Computed values

* ordered SrHf0.5Ti0.5O3 [Amm2, orthorhombic], +3% biaxial strain in the (001) plane: r²SCAN (remark: doubtful) shortest Ti–X distance (X in the first shell) 1.861 angstrom
* MgGeSi2O7 [C2, monoclinic]: HSE06@PBE calculated minimum vertical band gap 5.691 eV
* ordered LiTa0.5Nb0.5O3 [R3, rhombohedral]: GGA-PBEsol orientationally averaged effective hole mass (harmonic average) 1.757 m_e
* CsKCdSe2 [P-4m2]: LDA (remark: doubtful) average electronic part of the relative permittivity 5.657, directionally averaged long-wavelength refractive index 2.378
* BTaC2 [P3m1, trigonal]: GGA-PBE density of states within about 0.2 eV of the Fermi energy 0.448 states/eV per atom
* Li4In2GaBi [R-3m, rhombohedral]: WC (remark: doubtful) density of states within about 0.2 eV of the Fermi energy 0.321 states/eV per atom
* α-GaN: r²SCAN V/N 11.4 Å3/atom; vs experimental value: volume = 11.52 Å³/atom (diffraction)
* CaAgAs [P63/mmc, hexagonal]: r²SCAN (remark: doubtful: so small a gap may close between the k-points) calculated band gap 0.06 eV
* rutile GeO2 [P42/mnm, tetragonal], +1.5% biaxial strain in the (001) plane: PBE+D2 calculated minimum vertical band gap 1.095 eV; vs experimental value: unstrained GeO2 (rutile, P42/mnm): band gap = 4.68 eV
* Na2VOsO6 [R-3, rhombohedral]: GGA-PBE (remark: doubtful: it includes the strain energy of another functional's geometry) formation energy per atom -1.72 eV/atom
* CdHgTe2 [P3m1], +1% uniaxial strain along [11-20], other dimensions held: WC calculated band gap 0.00 eV
* 2H-CuInO2 [P63/mmc]: MACE-MPA-0 (machine-learned potential) V/N 14.4 Å3/atom; vs experimental value: CuInO2 (R-3m): volume = 13.60 Å³/atom (diffraction)
* MgPbAl4O8 [F-43m, cubic], on the lattice of MgCdAl4O8: GGA-PBEsol bulk modulus B 220 GPa
* TaV3C4 [P-6m2, hexagonal]: revPBE (remark: doubtful) density of states within about 0.2 eV of the Fermi energy 0.650 states/eV per atom
* ordered FeCo2In0.5Al0.5 [R-3m, rhombohedral]: GGA-PBEsol (remark: doubtful) density of states within about 0.2 eV of the Fermi energy 0.293 states/eV per atom, spin polarisation of the electronic states near the Fermi level 46.40 %
* L10 PtMn, +3% uniaxial strain along [001], other dimensions held: GGA-PBEsol (remark: doubtful: the run may have ended in a false, metastable or unconverged electronic or spin state) density of states within about 0.4 eV of the Fermi energy 0.587 states/eV per atom, largest atomic spin magnetic moment 3.509 μ_B, E_strained − E_unstrained 10.80 meV per atom, σ_uniaxial (tensile > 0) 8.532 GPa; vs experimental value: unstrained PtMn (P4/mmm): ordered moment = 4.3 μB (powder, for Mn, 295 K, neutron diffraction)
* HfZrNbN3 [P-3m1, trigonal]: PET-OMat-S (machine-learned potential) formation energy per atom -1.54 eV/atom
* TaGeSi [I4mm, tetragonal]: SCAN density of states within about 0.2 eV of the Fermi energy 0.274 states/eV per atom, mean magnitude of the group velocity on the Fermi surface 7.945 10⁵ m/s
* orthorhombic ZnSiN2, -2% uniaxial strain along [001]: PBE+D3 orientationally averaged effective hole mass (harmonic average) 1.082 m_e, E_strained − E_unstrained 4.628 meV per atom, σ_uniaxial (tensile > 0) -7.263 GPa
* In [I41/amd, tetragonal]: GGA-PBEsol density of states within about 0.2 eV of the Fermi energy 0.570 states/eV per atom, mean magnitude of the group velocity on the Fermi surface 12.40 10⁵ m/s
* IrPtO4 [P-3m1, trigonal], -0.8% biaxial strain in the (0001) plane: PBE+D3(BJ) out-of-plane strain normal to (0001) 0.921 %
* CaCdPt5Zn5 [P3m1, trigonal]: MACE-MPA-0 (machine-learned potential) (remark: without LO-TO splitting) highest phonon wavenumber at q = 0 (without LO–TO splitting) 257 cm⁻¹
* HgAlO2 [R-3m, rhombohedral]: optB88-vdW (remark: doubtful: it includes the strain energy of another functional's geometry) formation energy per atom -2.13 eV/atom
* WMo2Si6 [C222], +2% biaxial strain in the (010) plane: PET-OMat-S (machine-learned potential) V/N 14.0 Å3/atom
* A15 Nb3Os: PBEsol+SOC density of states within about 0.2 eV of the Fermi energy 0.669 states/eV per atom
* Ru3Pt [Imm2, orthorhombic], +2.25% biaxial strain in the (001) plane: RPBE calculated band gap 0.00 eV
* RbGaO2 [Fd-3m, cubic], -2% biaxial strain in the (001) plane: GGA-PBEsol electron effective mass m* 0.31 m_e
* B1 SrSe: GGA-PBE εs 11.9; vs experimental value: static permittivity = 8.5
* PBr3 [P63], +1% biaxial strain in the (0001) plane: PBE0 calculated band gap 4.79 eV
* Hf4PtSi3 [Pm], +3% biaxial strain in the (001) plane: LDA calculated band gap 0.00 eV
* ordered Zr0.5Ti0.5VSi2 [Pmmm, orthorhombic]: r²SCAN density of states within about 0.2 eV of the Fermi energy 0.505 states/eV per atom
* Bi [P63/mmc, hexagonal]: PET-MAD-S 1.6 (machine-learned potential) (remark: doubtful) total energy with respect to the Pmma structure 213.3 meV per atom